Computed values

tetragonal WNi₂Al (P4/mmm, no. 123) by MACE-MPA-0 (machine-learned potential) → volume 12.6 Å³/atom
trigonal PtPd₂ (P3̄m1, no. 164), (0001) in-plane biaxial strain of +1% by DFT (r2SCAN) → volume 15.1 Å³/atom
rhombohedral Sn₄SiGe₅ (R3m, no. 160) by rev-vdW-DF2 → volume 28.1 Å³/atom
hexagonal Y₃AuAl₃Si₂ (P6̄2m, no. 189) by PET-OMat-S (machine-learned potential) → volume 19.9 Å³/atom
tetragonal YTiPt (P4/nmm, no. 129) by DFT (PBEsol) → volume 21.0 Å³/atom
tetragonal CdAt₂ (P4₂/nmc, no. 137) by rVV10 → volume 44.2 Å³/atom
CaIrGaAl (R3m) by optB88-vdW → volume 20.9 Å³/atom
tetragonal tungstic oxide (WO₃) (P4̄2₁m, no. 113), (100) in-plane biaxial strain of -0.75% by r²SCAN+rVV10 → volume 13.4 Å³/atom [experiment: unstrained WO3 (P21/c): volume = 13.22 Å³/atom (diffraction)]